- Cs4NF (space group C2/m, monoclinic): DFT (PBE) lattice constant a 16.29 Å, lattice constant b 4.492 Å, lattice constant c 7.579 Å, density 3.438 g/cm³, mean distance to the nearest neighbour 2.945 Å, β of the conventional cell 100.4 °
- Bi2Se3, freestanding sheet: DFT (PBEsol) lattice constant a 4.114 Å, mean distance to the nearest neighbour 2.886 Å, height between the outermost atoms 6.977 Å, mean distance from Bi to its 6 nearest neighbours 2.950 Å
- Cd3HgTe4 (space group P-43m, cubic), point defect Se_Te, 1 in 16: DFT (PBEsol) lattice constant a 6.474 Å, mean distance from the doped site to its 4 nearest neighbours 2.675 Å, change in volume per atom -1.086 %
- trigonal Se, point defect Sb_Se, 1 in 27: r²SCAN+D3(BJ) lattice constant a 4.260 Å, lattice constant c 5.075 Å, mean distance from the doped site to its 2 nearest neighbours 2.627 Å, change in volume per atom -1.775 %
- LuLaPt2Bi2 (space group R3m), Pb substituting for Bi (4-fold site), 12.5% Pb: DFT (PBE) lattice constant a 4.801 Å, lattice constant c 23.91 Å, mean distance from the doped site to its 4 nearest neighbours 2.889 Å, change in volume per atom 0.120 %
- Sr2SnS4 (space group Ama2): r2SCAN meta-GGA lattice constant a 10.05 Å, lattice constant b 10.44 Å, lattice constant c 7.304 Å [experiment: a = 9.977, b = 10.311, c = 7.243 Å (powder X-ray diffraction, on the paper's own axes)]
- TaSSe (space group P3m1), As substituting for Se (site 4 of 4), 1 in 12: PBE+D3(BJ) lattice constant a 3.364 Å, lattice constant c 23.94 Å, mean distance from the doped site to its 3 nearest neighbours 2.599 Å, change in volume per atom -1.371 %
- MgZnRh4O8 (space group F-43m, cubic): DFT (PBEsol) lattice constant a 8.519 Å
- cubic CsLiMoO4, point defect Co_Li, 1 in 4: DFT (PBEsol) lattice constant a 8.431 Å, mean distance from the doped site to its 4 nearest neighbours 1.882 Å, change in volume per atom 0.903 %
- HfNi5 (space group F-43m), Pt substituting for Ni (6-fold site), 1 in 20: DFT (PBE) lattice constant a 6.728 Å, mean distance from the doped site to its 6 nearest neighbours 2.457 Å, change in volume per atom 2.252 %
- Mg2GeSiO6 (space group R3, rhombohedral), point defect Bi_Mg (site 2 of 2), 1 in 8: DFT (PBEsol) lattice constant a 4.957 Å, lattice constant c 13.88 Å, mean distance from the doped site to its 6 nearest neighbours 2.324 Å, change in volume per atom 5.924 %
- TiMoN2 (space group P-3m1, trigonal), point defect C_N, 1 in 18: DFT (PBEsol) lattice constant a 2.840 Å, lattice constant c 5.529 Å, mean distance from the doped site to its 6 nearest neighbours 2.145 Å, change in volume per atom 0.449 %
- TiSi (space group Cmmm), Ni substituting for Si, 1 in 16: r2SCAN meta-GGA lattice constant a 3.738 Å, lattice constant b 3.987 Å, lattice constant c 3.829 Å, mean distance from the doped site to its 12 nearest neighbours 2.695 Å, change in volume per atom -1.116 %
- ReO3-type AlF3: DFT (PBEsol) lattice constant a 3.626 Å, density 2.925 g/cm³, mean distance to the nearest neighbour 1.813 Å, mean distance from Al to its 6 nearest neighbours 1.813 Å [experiment: AlF3 (R-3c): density 3.07 g/cm³ (288 to 298 K)]
- RuNiSi2 (space group P21), Ir substituting for Ru, 25% Ir: r2SCAN meta-GGA lattice constant a 4.556 Å, lattice constant b 4.624 Å, lattice constant c 4.570 Å, mean distance from the doped site to its 13 nearest neighbours 2.648 Å, change in volume per atom 0.325 %
- half-Heusler TiPtGe (space group F-43m, cubic), point defect In_Ge, 1 in 8: DFT (PBE) lattice constant a 6.022 Å, mean distance from the doped site to its 4 nearest neighbours 2.678 Å, change in volume per atom 1.726 %